Computed values

DFT-HSE06 predicts that ordered ZnSe0.8S0.2 (space group P3m1) has a theoretical VBM–CBM gap of 2.47 eV. In the lab, ZnSe0.8S0.2 (P63mc) shows a band gap of 2.84 eV (nanostructure, UV-vis absorption edge).
r2SCAN+rVV10 gives NaCaScBr6 (space group P-31c) an in-plane (ab) hole effective mass of 8.1 m0 and a c-axis hole effective mass of 0.77 m0.
DFT-HSE06 predicts that C12H20N14Ni (space group P-1) has a theoretical VBM–CBM gap of 3.31 eV.
DFT-r2SCAN predicts that TiNb4B6 (space group Cmmm) has a perceptual lightness L* of 76, a CIELAB a* of 2, a CIE 1976 b* coordinate of 3 and a C* of 3.
r2SCAN+U predicts that V3O5F3 (space group Cc) has a rigidity modulus of 36.0 GPa, a Young modulus of 89.2 GPa, a Poisson coefficient of 0.24, a mass density of 3.85 g/cm^3, a bulk modulus of 55.1 GPa and a Ranganathan–Ostoja-Starzewski anisotropy index of 1.3.
DFT-r2SCAN gives Pt5Ge2 (space group P4/mmm) a perceptual lightness L* of 85, a CIELAB a* of 0.00, a CIE 1976 b* coordinate of 1 and a C* of 1.
r2SCAN+rVV10 predicts that YCs6S4 (space group P63mc) has a ΔH_f of -1.48 eV/atom.
DFT-r2SCAN predicts that Au6MgCa (space group Pmm2) has a K_0 of 103 GPa.
DFT-r2SCAN predicts that RuAlLi4O6 (space group C2) has an absolute value of the nuclear quadrupole coupling constant of ruthenium of 21.4 MHz and a highest Ru NQR frequency of 6.27 MHz.
r2SCAN+rVV10 gives C38H24Co2N6O10 (space group P-1) a mean net atomic charge of N from Bader analysis of -1.34 e, a mean net atomic charge of H from Bader analysis of 0.13 e, a mean net atomic charge of Co from Bader analysis of 1.40 e, a mean net atomic charge of C from Bader analysis of 0.39 e and a mean net atomic charge of O from Bader analysis of -1.26 e.
DFT-r2SCAN predicts that ordered Pd3Ga0.5Al0.5 (space group Cmmm) has a g(E_F) of 0.42 per eV per atom.
DFT-r2SCAN predicts that HgTl2F4 (space group Cmmm) has an average electron effective mass of 0.62 m0.
DFT-r2SCAN gives ScGa2AlO6 (space group C2/c) an average electron effective mass of 0.41 m0.
DFT-r2SCAN gives Ga2RhHf (space group Cmcm) a theoretical VBM–CBM gap of 0.00 eV.
r2SCAN+rVV10 predicts that CdBaOTe (space group P63mc) has an electron DOS mass m_de of 0.22 m0, a N_c at 300 K of 2.6e+18 cm^-3, a CB1–CB2 separation of 0.48 eV, a m_h of 0.79 m0, a hole density-of-states effective mass of 1.6 m0 and an effective valence band density of states (300 K) of 5e+19 cm^-3.
DFT-r2SCAN predicts that Ga3PtPd2Sc3 (space group P-62m) has a plasma frequency ω_p of 3.67 eV, a root-mean-square Fermi velocity of 3.23 ×10⁵ m/s, a λ × ρ_0 of 14.1 ×10⁻¹⁶ Ω m², a lowest plasma frequency ω_p of 3.22 eV, a max. plasma freq. of 4.43 eV and a ρλ product along the best axis of 9.57 ×10⁻¹⁶ Ω m².
r2SCAN+U gives Li3FeIrO5 (space group P-1) an electron effective mass m_e* at 22° from the (001) normal of 24 m0.
DFT-r2SCAN predicts that Ga5In4 (space group I4/mmm) has an EFG tensor eigenvalue V_zz for In of 2.55 ×10²¹ V/m², a quadrupole asymmetry parameter for indium of 0.97, an absolute value of the nuclear quadrupole coupling constant of indium of 47.6 MHz and a highest In NQR frequency of 7.29 MHz.
DFT-r2SCAN predicts that YMg3Ag2 (space group C2/m) has a perceptual lightness L* of 87, a CIELAB a* of 0.00, a CIE 1976 b* coordinate of 0.00 and a C* of 0.00.
DFT-r2SCAN predicts that Cu3IrZr4 (space group R-3m) has a Zr 4d projected DOS at the Fermi level (states/eV per Zr atom) of 1.21, an Ir 5d projected DOS at the Fermi level (states/eV per Ir atom) of 0.21 and a Cu 3d projected DOS at the Fermi level (states/eV per Cu atom) of 0.22.
DFT-r2SCAN predicts that hexagonal Ho2O3 has a first-neighbor distance r(Ho–O) of 2.18 Å.
DFT-r2SCAN gives ZnAu2Ba (space group Pnma) a perceptual lightness L* of 78, a CIELAB a* of 4, a CIE 1976 b* coordinate of 0.00 and a C* of 4.
DFT-r2SCAN gives Hf4PN3 (space group P63/mmc) a Re(ε) at 633 nm of -14 and a dielectric loss factor ε″ at 633 nm wavelength of 31.
r2SCAN+rVV10 predicts that VW2Se4S2 (space group P3m1) has a V spin moment magnitude (with SOC) of 1.01 μ_B and a total spin mag. moment incl. SO coupling of 1.04 μB per formula unit.
DFT-r2SCAN predicts that In4ZnSr (space group Cmcm) has an imaginary part of the interband dielectric function at 0.5 eV of 138, an imaginary part of the interband dielectric function at 0.75 eV of 85, an imaginary part of the interband dielectric function at 1 eV of 50, an imaginary part of the interband dielectric function at 1.25 eV of 38, an imaginary part of the interband dielectric function at 1.5 eV of 35 and an imaginary part of the interband dielectric function at 2 eV of 23.
DFT-r2SCAN predicts that Ag3Rh2Mg3 (space group P-62m) has a Re(ε) at 633 nm of -7.6 and a dielectric loss factor ε″ at 633 nm wavelength of 14.
DFT-r2SCAN gives GaNi6Sb (space group P4/mmm) an elastic stiffness C11 of 281 GPa, an elastic stiffness C12 of 158 GPa, an elastic stiffness C13 of 153 GPa, an elastic stiffness C33 of 274 GPa, an elastic stiffness C44 of 112 GPa and an elastic stiffness C66 of 108 GPa.
r2SCAN+U predicts that Mn2Y2O7 (space group Fd-3m) has a saturation magnetization of 0.57 T. Experimentally, it has a saturation moment per atom of 0.4818 μB (powder, 5 K, magnetization versus field).
DFT-r2SCAN predicts that SnZn2Ag8 (space group P2/m) has a ħω_p (intraband, unscreened) of 6.28 eV, a minimum Drude plasma frequency over polarization directions of 5.27 eV, a localized surface plasmon resonance quality factor −ε_1/ε_2 at 633 nm of 1.1, an opaque-surface solar absorptance α_sol of 24 %, a T_vis of a 10 nm film of 29 % and a spectral width of the hyperbolic regime of 0.00 eV.
DFT-r2SCAN predicts that TaZrSi (space group Pnma) has a plasma frequency ω_p of 3.21 eV, a root-mean-square Fermi velocity of 3.61 ×10⁵ m/s, a λ × ρ_0 of 18.4 ×10⁻¹⁶ Ω m², a lowest plasma frequency ω_p of 2.58 eV, a max. plasma freq. of 3.91 eV and a ρλ product along the best axis of 12.3 ×10⁻¹⁶ Ω m².
DFT-r2SCAN predicts that LaYSeS (space group R3m) has a spectral width of the hyperbolic regime of 0.27 eV and an average interband dielectric loss factor ε″ over the 800–2500 nm band of 28.
r2SCAN+rVV10 gives LaSbS2Br2 (space group P21/c) an elastic stiffness C46 of 0.6 GPa.